Task: estimate the PBE result for body-centered tetragonal indium (+3% uniaxial strain along [100], other dimensions held).
Answer: density of states within about 0.2 eV of the Fermi energy 0.477 states/eV per atom, ⟨v_F⟩ 13.83 10⁵ m/s, direction-averaged Drude plasma frequency 9.768 eV, product of resistivity and electron mean free path, averaged over directions 7.665 10⁻¹⁶ Ω m² and σ (uniaxial, tension positive) 1.117 GPa
As measured, unstrained In (I4/mmm) has a plasma energy of 10.9 eV (unrestricted Drude plus two-Lorentz fit).

Q: What does r2SCAN give for cubic WNb (Pm-3m, cubic)?
A: The density of states within about 0.2 eV of the Fermi energy is 0.608 states/eV per atom, the direction-averaged Drude plasma frequency is 8.253 eV and the product of resistivity and electron mean free path, averaged over directions is 6.801 10⁻¹⁶ Ω m².

Q: What does PBEsol give for L21 LuCu2In?
A: The density of states within about 0.2 eV of the Fermi energy is 0.334 states/eV per atom, the ⟨v_F⟩ is 7.151 10⁵ m/s, the G_H is 46.39 GPa, the E_VRH is 121.2 GPa, the single-crystal elastic constant C11 is 143.5 GPa and the single-crystal elastic constant C12 is 84.64 GPa.

Task: estimate the LDA result for Heusler TaRu2Ga.
Answer: density of states within about 0.2 eV of the Fermi energy 0.058 states/eV per atom